Within LDA, monoclinic Cr3Se4 [C2/m] (+2% uniaxial strain along [010]) is found to have a volume of 18.2 Å³ per atom.
As measured, unstrained SnO2 (P42/mnm) has a volume of 11.91 Å³/atom (diffraction). Within PW91, rutile SnO2 (-1.5% uniaxial strain along [100]) is found to have a volume of 12.5 Å³ per atom.
Within SCAN, BaTiF6 [R-3] (remark: doubtful: it relaxed to a cell whose proportions differ from the given one's by over 8%) is found to have a volume of 15.8 Å³ per atom.
As measured, ZnS (P63mc) has a volume of 19.81 Å³/atom (diffraction). Within GGA-PBE, ZnS [P3m1] is found to have a volume of 20.2 Å³ per atom.